Calculated properties

hybrid DFT (HSE06) run on chalcopyrite silver aluminum diselenide [I-42d, No. 122], lithium replacing aluminum, 1-in-8 replacement (remark: doubtful: the moment doesn't fit the electron count, so bands are partly filled on this k-mesh) finished: calculated widest band gap in the vicinity of the Fermi level = 2.093 eV, calculated highest occupied to lowest unoccupied eigenvalue gap = 0.000 eV, total magnetic moment per cell = 1.747 μB, highest spin magnetic moment among all atomic sites = 0.163 μB; vs experimental value: undoped AgAlSe2 (I-42d): band gap 2.55 eV
DFT (PBEsol) run on Tl2PdHgCl6 [C2/m], Pb substituting for Tl, 1 in 6 finished: calculated widest band gap in the vicinity of the Fermi level = 1.006 eV, calculated highest occupied to lowest unoccupied eigenvalue gap = 0.090 eV
DFT (PBEsol) run on MgTi2O5 [C2/c], Bi substituting for Ti, 1 in 12 (remark: doubtful) finished: calculated widest band gap in the vicinity of the Fermi level = 1.318 eV; vs experimental value: undoped MgTi2O5 (Cmcm): band gap 3.6 eV (298 K)
hybrid DFT (HSE06) run on HP2-SiS2 [P21/c], C substituting for S (site 3 of 6), 1 in 24 finished: calculated widest band gap in the vicinity of the Fermi level = 2.939 eV, calculated highest occupied to lowest unoccupied eigenvalue gap = 2.939 eV, total magnetic moment per cell = 2 μB, highest spin magnetic moment among all atomic sites = 1.015 μB
r2SCAN+rVV10 run on V4Co5Sb5 [I-4, No. 82], neutral cobalt-site vacancy (7-fold site), calculated in a cell of 28 atoms finished: calculated widest band gap in the vicinity of the Fermi level = 0.317 eV, calculated highest occupied to lowest unoccupied eigenvalue gap = 0.317 eV
hybrid DFT (HSE06) run on BaMo2F8 [Immm], neutral Cu interstitial, 33-atom cell (remark: not the ground state) finished: calculated widest band gap in the vicinity of the Fermi level = 2.750 eV, calculated highest occupied to lowest unoccupied eigenvalue gap = 2.750 eV, total magnetic moment per cell = 19 μB, highest spin magnetic moment among all atomic sites = 2.345 μB
hybrid DFT (HSE06) run on LuH2Br, neutral Br vacancy in a sheet, 32-atom cell finished: calculated widest band gap in the vicinity of the Fermi level = 1.126 eV, calculated highest occupied to lowest unoccupied eigenvalue gap = 1.126 eV, total magnetic moment per cell = 1 μB, highest spin magnetic moment among all atomic sites = 0.108 μB
DFT (PBEsol) run on ordered Rb1.5K0.5S [P-4m2, No. 115], bismuth replacing sulfur, 1-in-8 replacement finished: calculated widest band gap in the vicinity of the Fermi level = 0.908 eV, calculated highest occupied to lowest unoccupied eigenvalue gap = 0.038 eV
DFT (PBEsol) run on NiSe2 (nickel diselenide), neutral selenium on the nickel site in a sheet, calculated in a cell of 36 atoms finished: calculated widest band gap in the vicinity of the Fermi level = 0.221 eV, calculated highest occupied to lowest unoccupied eigenvalue gap = 0.221 eV
HLE17 run on Mg2SnSiN4 [P2221], P substituting for N (next to 2 Si), 6.25% P finished: calculated widest band gap in the vicinity of the Fermi level = 1.429 eV, calculated highest occupied to lowest unoccupied eigenvalue gap = 1.429 eV
DFT (r2SCAN) run on wolframite-type scandium orthoniobate [P2/c, No. 13], gold replacing niobium, 1-in-4 replacement finished: calculated widest band gap in the vicinity of the Fermi level = 1.951 eV, calculated highest occupied to lowest unoccupied eigenvalue gap = 1.951 eV; vs experimental value: ScNbO4 (P2/c): optical gap 4.8 eV (from a fit with excitons, not a Tauc plot, at room temperature, by diffuse reflectance, on a powder)
DFT (PBEsol) run on α-PbO2-type germanium oxide, tantalum replacing germanium, doped with 6.25% tantalum finished: calculated widest band gap in the vicinity of the Fermi level = 1.867 eV, calculated highest occupied to lowest unoccupied eigenvalue gap = 0.000 eV; vs experimental value: undoped GeO2 (amorphous): optical gap 5.6 eV (absorption edge, fused glass)
PBE0 run on Al6N5P [P31m, No. 157], neutral nitrogen-site vacancy (site 2 of 2), calculated in a cell of 36 atoms finished: calculated widest band gap in the vicinity of the Fermi level = 2.003 eV, calculated highest occupied to lowest unoccupied eigenvalue gap = 1.449 eV, total magnetic moment per cell = 1 μB, highest spin magnetic moment among all atomic sites = 0.081 μB
HSE06+D3(BJ) run on AgC4NH3I [P-1, No. 2], aluminum replacing carbon (site 3 of 4), 1-in-16 replacement (remark: doubtful) finished: calculated widest band gap in the vicinity of the Fermi level = 1.329 eV; vs experimental value: undoped AgC4NH3I (P-1): optical gap 2.92 eV (powder, diffuse reflectance)
DFT-LDA run on ordered GaP0.75As0.25 [R3m, No. 160], cadmium replacing gallium (site 6 of 8), 1-in-24 replacement finished: calculated widest band gap in the vicinity of the Fermi level = 0.840 eV, calculated highest occupied to lowest unoccupied eigenvalue gap = 0.000 eV; vs experimental value: GaP0.75As0.25 (alloy, F-43m): band gap 2.12 eV (300 K, indirect, single-crystal epitaxial film, optical measurement)
HSEsol run on BaLaAuTe3 [Cmcm, No. 63], manganese replacing gold, 1-in-6 replacement finished: calculated widest band gap in the vicinity of the Fermi level = 1.127 eV, total magnetic moment per cell = 4 μB, highest spin magnetic moment among all atomic sites = 4.490 μB